Simulation summary

Q: What does MACE-MPA-0 (machine-learned potential) give for CuAg7 in Fm-3m, No. 225?
A: The longitudinal wave speed cL in a polycrystal is 3.557 km s⁻¹, the vt (polycrystal) is 1.688 km s⁻¹ and the elastic Debye temperature θD is 218.3 K.

Q: What does r2SCAN give for delta-SnAu in P6_3/mmc, No. 194 (+2.4% biaxial strain in the (0001) plane) (remark: doubtful)?
A: The ΔE vs. the undeformed cell is 12.46 meV per atom.

Q: What does PBEsol give for LiNbO3-type TaLiO3 (+3% uniaxial strain along [0001])?
A: The cell volume per atom is 10.6 Å³/atom.
Measurements on unstrained TaLiO3 (R3c) find a volume of 10.57 Å³/atom (293 K, diffraction).

Q: What does PBEsol give for V4Ta3Hf5 in I4mm, No. 107?
A: The formation enthalpy is 0.12 eV atom⁻¹.

Task: estimate the r2SCAN result for AlNaSe2 in C2/c, No. 15 (-1.6% biaxial strain in the (001) plane).
Answer: cell volume per atom 24.5 Å³/atom

Q: What does HISS+SOC give for AlWNbTi in P4mm, No. 99 (at 5 GPa)?
A: The density of electronic states g(E) within roughly 0.2 eV on either side of the Fermi level is 0.286 states/eV per atom and the Fermi-surface average of vF is 3.987 10⁵ m/s.

Task: estimate the r2SCAN result for CdHgZn2Te2Se2 in Cm.
Answer: cell volume per atom 28.8 Å³/atom

Q: What does SevenNet-0 (machine-learned potential) give for InY2CaO in P4/mmm, No. 123?
A: The frequency of the lowest Γ-point optical mode (negative values denote imaginary frequencies) is -54.91 cm^-1.

Q: What does r2SCAN+D3(BJ) give for Al2In2SSe3 in Cm, No. 8?
A: The cell volume per atom is 26.2 Å³/atom.

Q: What does HSE06 give for PbCd3Se4 in Pm-3m, No. 221?
A: The cell volume per atom is 24.6 Å³/atom.

Task: estimate the r2SCAN result for YCa2S3 in P-3m1, No. 164 (remark: without LO-TO splitting).
Answer: top zone-centre optical mode 308 cm^-1

Q: What does PBEsol give for WMo3O12 in P1, No. 1?
A: The mean separation ⟨d⟩ between molybdenum and its 6 closest neighbors is 1.932 Å.

Q: What does DD-r2SCANH+SOC give for TlCs4Br5 in I4, No. 79 (+0.5% biaxial strain in the (001) plane)?
A: The calculated min. direct gap is 6.079 eV.

Task: estimate the DD-PBE0 result for IrLiRb2Br6 in P-3m1, No. 164.
Answer: calculated min. direct gap 4.336 eV

Task: estimate the PBEsol result for Sc2AlN3 in P-3m1 (remark: without LO-TO splitting).
Answer: top zone-centre optical mode 701 cm^-1

Task: estimate the PBEsol result for SnCs2Cl4I2 in I4/mmm, No. 139.
Answer: cell volume per atom 34.9 Å³/atom

Task: estimate the PET-OMat-S (machine-learned potential) result for cubic Laves phase Cr2Nb (+1.6% uniaxial strain along [001]).
Answer: ΔE vs. the undeformed cell 1.661 meV per atom and σ (uniaxial, tension positive) 2.441 GPa

Q: What does r2SCAN give for Ga6P2AsSb3 in P3m1, No. 156 (+1.2% uniaxial strain along [0001])?
A: The frequency of the lowest Γ-point optical mode (negative values denote imaginary frequencies) is 34.88 cm^-1.

Q: What does r2SCAN give for Hg4MgSTe4 in I-4m2, No. 119 (+1.5% biaxial strain in the (001) plane, other dimensions held) (remark: doubtful: the gap is so narrow that the bands may be crossed or inverted)?
A: The calculated band gap Eg is 0.08 eV.

Task: estimate the PET-MAD-S 1.6 (machine-learned potential) result for Ti2CAs in R3m, No. 160.
Answer: incompressibility 158 GPa

Task: estimate the MGGAC result for SnAg2MgTe4 in I-4, No. 82 (+2.4% uniaxial strain along [100]).
Answer: calculated min. direct gap 1.325 eV

Q: What does PBEsol give for Cs2KCuF6 in Fm-3m (-0.8% biaxial strain in the (111) plane) (remark: without LO-TO splitting)?
A: The top zone-centre optical mode is 475 cm^-1.

Task: estimate the r2SCAN result for Al4CuCaGe2 in R-3m, No. 166.
Answer: cell volume per atom 19.3 Å³/atom

Q: What does r2SCAN give for CdMg3Te4 in P-43m, No. 215?
A: The cell volume per atom is 34.1 Å³/atom.